## orthorhombic Ti6NbBi in Amm2, #38
DFT-PBEsol results
formation energy: -0.06 eV atom⁻¹

## rhombohedral YSc2Pd4Zn in R-3m, #166, Y-site Lu (LuY), site fraction 1/4
rev-vdW-DF2 results
average DOS within approximately ±0.4 eV of the Fermi level: 0.624 states/eV per atom

## triclinic Hf5Ti3C8 in P1, #1
OFR2 results
average DOS within approximately ±0.4 eV of the Fermi level: 0.153 states/eV per atom

## orthorhombic Cs8AgAuBr6 in Immm, #71
DFT-PBEsol results
formation energy: -1.41 eV atom⁻¹

## (010) monoclinic MgZn3S4 surface in Cm, #8, film thickness 9.6 Å
PET-OMAD-S (machine-learned potential) results
surface energy: 0.47 J/m^2

## Ag3NO3Se in R3c, Be substituting for N, 1 in 4
DFT-r2SCAN results
substitution energy E_sub: 0.50 eV

## (110) Heusler YPd2Sn surface, film thickness 4.7 Å
HISS results
calculated band gap Eg: 0.00 eV
expt.: bulk YPd2Sn (Fm-3m): band gap 0 eV (a metal, no gap)

## infinite-layer CaCuO2, Ca-site Pt (PtCa), site fraction 1/8
OFR2 results
remark: doubtful: it includes the strain energy of another functional's geometry
substitution energy E_sub: 7.33 eV

## monoclinic SnGe5Te6 in Pm, #6, neutral Ge vacancy defect (VGe) (site 1 of 3), 24-atom supercell, elemental reference states
r2SCAN+SOC results
remark: doubtful: it includes the strain energy of another functional's geometry
E_form: 0.35 eV

## Ca8PtIn2 in C2/m, (001) surface, 6.7 Å film
DFT-PBEsol results
workfunction: 3.07 eV

## monoclinic W4Mo3 in C2/m, #12
EAM (force field) results
remark: without LO-TO splitting
top zone-centre optical mode: 266 1/cm

## monoclinic ZnPSeS2 in C2/m, #12, atomically thin sheet, 1-layer slab
HSE06+D3 results
energy of cleavage: 0.21 J/m^2

## (010) monoclinic Sr6GeN2 surface in C2/m, #12, film thickness 7.9 Å
HSEsol results
remark: doubtful: it includes the strain energy of another functional's geometry
surface energy: 0.47 J/m^2

## tetragonal Rb2KTeH in P4/mmm, #123, neutral native K interstitial (K_i), 40-atom supercell, elemental reference states
DFT-HSE06 results
remark: doubtful: it includes the strain energy of another functional's geometry
E_form: 2.84 eV

## cubic MgZrRhIn in F-43m, #216, neutral Mg-on-Zr antisite defect (MgZr), 32-atom host supercell
SCAN+rVV10 results
remark: doubtful: the moment doesn't fit the electron count, so bands are partly filled on this k-mesh
net magnetic moment of the simulation cell (spin only): 0.955 μ_B
highest spin magnetic moment among all atomic sites: 0.052 μ_B

## InB4P3Sb2 in Cm
rev-vdW-DF2 results
average volume per atom: 16.8 Å3/atom